DFT results

1. O2SeSrTi in Pmm2, #25, at 2.5 GPa: DFT (LDA) (remark: without LO-TO splitting) top zone-centre optical mode 741 cm⁻¹
2. SSb2Te2, atomically thin sheet, -0.75% biaxial strain in its plane: DFT (PBEsol) energy relative to the unstrained structure 1.040 meV/atom, mean in-plane 2D stress (positive = tensile) -0.677 N/m
3. Pb3Sn2TiO9 in Pm, +1.6% biaxial strain in the (001) plane: DFT (PBEsol) reciprocal of the direction-averaged inverse hole effective mass 0.759 m0, energy relative to the unstrained structure 3.878 meV/atom, mean biaxial stress (tension positive) 3.107 GPa
4. HfSi2Ti in Pmc2_1, #26, +4.5% biaxial strain in the (001) plane, other dimensions held: vdW-DF density of states within about 0.4 eV of the Fermi energy 0.387 states/eV per atom
5. Yb in Im-3m, #229: DFT (PBE) (remark: doubtful) V/N 34 Å³ per atom; vs measured: Yb (Fm-3m): volume 41.28 Å³/atom (diffraction)
6. HfSSe in P3m1, #156: DFT (LDA) frequency of the lowest Γ-point optical mode (negative values denote imaginary frequencies) 109.1 cm⁻¹
7. Ru4GeSi3 in R3, -4.5% biaxial strain in the (0001) plane, other dimensions held: DFT (r2SCAN) energy relative to the unstrained structure 102.1 meV/atom, mean biaxial stress (tension positive) -30.34 GPa
8. anatase-type O2Sn, -1% uniaxial strain along [110]: GW (G0W0@PBE) calculated minimum direct energy gap 3.491 eV; vs measured: O2Sn (P42/mnm): band gap 3.5 eV (n-type electrode)
9. Ca2ZrSnO6 in P4/mmm: revPBE V/N 14 Å³ per atom
10. GeSc2Se2Te2 in Imm2, #44: DFT (PBE) electron band mass 0.44 m0
11. Hg2Ti3Zr3 in R32, #155: DFT (LDA) enthalpy of formation -0.2 eV/atom
12. O9Pb3Ti2Zr in Cmmm, #65: DFT (PBEsol) enthalpy of formation -2.4 eV/atom
13. Hf3S4Se2, atomically thin sheet: DFT (PBE) E_vac − E_CBM 5.0 eV
14. C5MoZr4 in R-3m, #166: DFT (PBEsol) V/N 12 Å³ per atom
15. sinoite (N2OSi2): PBE0@PBE calculated minimum direct energy gap 7.359 eV
16. MoSnS4, sheet: DFT (PBE) workfunction 5.8 eV
17. MgO6Zn5 in P3m1, #156, +1.6% biaxial strain in the (10-10) plane, other dimensions held: DFT (PBE) (remark: doubtful: the differences between the cells may be largely numerical noise or rounding) electron band mass 0.17 m0
18. Au2Pb in Fd-3m, -0.8% biaxial strain in the (001) plane: DFT (r2SCAN) (remark: doubtful: the k-mesh, or the interpolation on it, may be too coarse) energy relative to the unstrained structure 1.037 meV/atom, mean biaxial stress (tension positive) -0.954 GPa
19. GaAlSb2 in R3m, +2.25% shear strain between [1-100] and [11-20]: DFT (PBEsol) energy relative to the unstrained structure 1.486 meV/atom, shear stress σs 0.734 GPa
20. AlMgNaSe3 in C2/c, #15: DFT (PBEsol) calculated bandgap energy 1.1 eV
21. CoSi2V in P2_1, #4: DFT (PBEsol) mean bond length between the Co site and its 13 nearest neighbours 2.606 Å
22. O3SnZr in Pm-3m, #221: SCAN B0 172 GPa
23. Co2RuSi6 in P-3m1, #164, at 5 GPa: DFT (PBE) V/N 13 Å³ per atom
24. N8Si3Zr3 in R-3m, #166: PET-OMat-S (machine-learned potential) (remark: without LO-TO splitting) top zone-centre optical mode 857 cm⁻¹